{"formula": "InAl₅N₅As", "sg": "No. 156", "case": "S atom occupying a N lattice site (S_N) (site 1 of 5), 1 in 15", "xc": "vdW-DF3-opt1", "density of states within about 0.4 eV of the Fermi level [states/eV per atom]": 0.134}
{"formula": "Bi₂Se₂Te", "sg": "No. 160", "measured": "Bi2Se2Te (R-3m): volume 29.43 Å³/atom (diffraction)", "xc": "r²SCAN+D4", "volume [Å³ per atom]": 31.2}
{"formula": "Ca₂PtPd₃Ga₄", "sg": "No. 21", "case": "Zn atom occupying a Ga lattice site (Zn_Ga) (site 2 of 3), 1 in 12", "xc": "optB88-vdW", "remark": "doubtful: it includes the strain energy of another functional's geometry", "substitution energy [eV]": 0.16}
{"formula": "Y₂IrGa₃", "sg": "No. 194", "xc": "TM", "density of states within about 0.4 eV of the Fermi level [states/eV per atom]": 0.494}